Calculated properties

orthorhombic Cr1 Pd2 in Cmcm
functional: DFT-r2SCAN
remark: not the ground state
D_calc: 9.789 g/cc
mean nearest-neighbor separation: 2.670 Å
lattice constant a: 3.729 Å
cell parameter along the b axis: 11.89 Å
lattice constant c: 4.054 Å
average of the 12 shortest interatomic distances from the Pd site: 2.769 Å

monoclinic Bi3 Sb1 Se1 Te5 in Pm
functional: r2SCAN+D3(BJ)
cell volume per atom: 33.5 Å³/atom

rhombohedral Be1 Cd3 S2 Se2 in R3m, fixed BeZn3S2Se2 cell
functional: DFT-HSE06
computed minimum direct band gap: 2.537 eV

orthorhombic As2 K2 Sn1 in Ibam
functional: PET-MAD-S 1.6 (machine-learned potential)
cell volume per atom: 34.1 Å³/atom

BiAgSe2 in P-421m
functional: DFT-r2SCAN
VRH shear modulus G: 17.04 GPa
Hill-averaged Young's modulus: 44.98 GPa
C11: 74.67 GPa
C12: 50.87 GPa
C13: 35.36 GPa

trigonal Fe2 Si1 in P-3m1
functional: PET-OMat-S (machine-learned potential)
formation energy per atom: -0.38 eV per atom
expt.: Fe2 Si1 (phase not stated): formation enthalpy = -77.9 kJ/mol, or -0.269 eV/atom

hexagonal Ga1 Mo2 Si1 in P63/mmc
functional: PBEsol+DMFT
computed band gap E_g: 0.00 eV

triclinic Hg1 Pb3 Se4 in P1
functional: DFT-PBEsol
remark: doubtful: the gap is so narrow that the bands may be inverted
electron effective mass: 0.23 m_e

monoclinic Ag7 Au1 Ca2 P4 in Pm, -1.2% (001) biaxial strain
functional: DFT (LDA)
average DOS within approximately ±0.4 eV of the Fermi level: 0.184 states/eV per atom

cubic Fe1 Ga1 Hf1 Pd1 in F-43m
functional: DFT-r2SCAN
remark: not the ground state
C12: 120.7 GPa
C44: 68.20 GPa
max. atomic spin moment m_s: 1.717 Bohr magnetons
Poisson's ratio (Voigt–Reuss–Hill average): 0.336
polycrystalline longitudinal sound velocity: 4.396 km s⁻¹
polycrystalline transverse sound velocity: 2.184 km s⁻¹

tetragonal Ca1 Hf1 O6 Pb2 in P4mm
functional: DFT-r2SCAN
electron effective mass: 0.28 m_e

AuCu3-type YPd3
functional: DFT-PBEsol
average DOS within approximately ±0.2 eV of the Fermi level: 0.547 states/eV per atom
mean Fermi speed: 4.194 10⁵ m/s

SnSi5CGe5 in P3m1
functional: DFT (LDA)
average DOS within approximately ±0.4 eV of the Fermi level: 0.123 states/eV per atom

cubic Ir3 Pt4 Rh1 Sc4 Zn4 in P-43m
functional: DFT-PBEsol
formation energy per atom: -0.77 eV per atom

Anh-B (Mg14Si5O24)
functional: optB86b-vdW
computed band gap E_g: 5.07 eV

triclinic C12H14Cl2N2O8 in P-1
functional: HISS
computed minimum direct band gap: 5.317 eV

hexagonal Ir1 P1 Y1 in P-6m2
functional: DFT-r2SCAN
Debye temperature derived from elastic moduli: 302.1 K

tetragonal Hg4 S3 Se1 in P-4m2
functional: N12
C44: 24.42 GPa
Poisson's ratio (Voigt–Reuss–Hill average): 0.360
polycrystalline longitudinal sound velocity: 3.135 km s⁻¹
polycrystalline transverse sound velocity: 1.465 km s⁻¹
Debye temperature derived from elastic moduli: 164.3 K

rhombohedral B4 C1 Cl6 O1 in R3m
functional: r2SCAN+D3(BJ)
cell volume per atom: 21.3 Å³/atom
expt.: volume = 22.69 Å³/atom (292 K, diffraction)

CeZnGe in P63/mmc
functional: DFT-HSE06
net magnetization: 0.50 μB per atom

cubic Ca1 O6 Sr1 V1 Zr1 in F-43m
functional: DFT-HSE06
max. atomic spin moment m_s: 1.004 Bohr magnetons

Sb2Se2Te in R3m, +3.6% shear strain between [11-20] and [0001]
functional: rev-vdW-DF2
computed band gap E_g: 0.27 eV

orthorhombic perovskite MgTiO3
functional: GW (G₀W₀@HSE06)
computed band gap E_g: 4.50 eV
expt.: MgTiO3 (geikielite, R-3): band gap = 3.7 eV

W3ZrS6Te2 in Imm2
functional: r2SCAN+D3(BJ)
D_calc: 7.208 g/cc
mean nearest-neighbor separation: 2.477 Å
lattice constant a: 3.338 Å
cell parameter along the b axis: 25.92 Å
lattice constant c: 5.807 Å
average of the 6 shortest interatomic distances from the Zr site: 2.539 Å